[r2SCAN] Sc3Au5 (P4/mmm): formation energy per atom = -0.86 eV atom⁻¹
[r2SCAN] zinc-blende cadmium sulfide (F-43m): formation energy per atom = -0.81 eV atom⁻¹; vs experimental value: formation enthalpy -147.6 kJ/mol (powder, 298 K, oxide melt drop solution calorimetry)